crystal, symmetry, functional, remark, result, measured
Ba2TbNbO6, I4/m, r2SCAN+D4, -, unit-cell parameter a 5.962 Å; c lattice constant 8.505 Å, "a = 5.984, c = 8.482 Å (diffraction)"
VCl3 (vanadium(III) chloride), "R-3, #148", PBE+D3, -, unit-cell parameter a 5.934 Å; c lattice constant 17.341 Å, "a = 6.01 Å (FeCl3 type, X-ray powder diffraction)"
GdSi (gadolinium monosilicide), "Pnma, #62", AM05, in its own antiferromagnetic order, magnetization M 0.0 Bohr magnetons per atom, "saturation moment per atom 3.65 μB (single crystal, in a saturating field, 4.2 K, pulsed-field magnetization up to 40 T)"
Fe2(SeO3)3 (ferric selenite), "P63/m, #176", HSE06, -, enthalpy of formation -1.1 eV atom⁻¹, Fe2(SeO3)3 (phase not stated): formation enthalpy -1706.2 kJ/mol (298 K)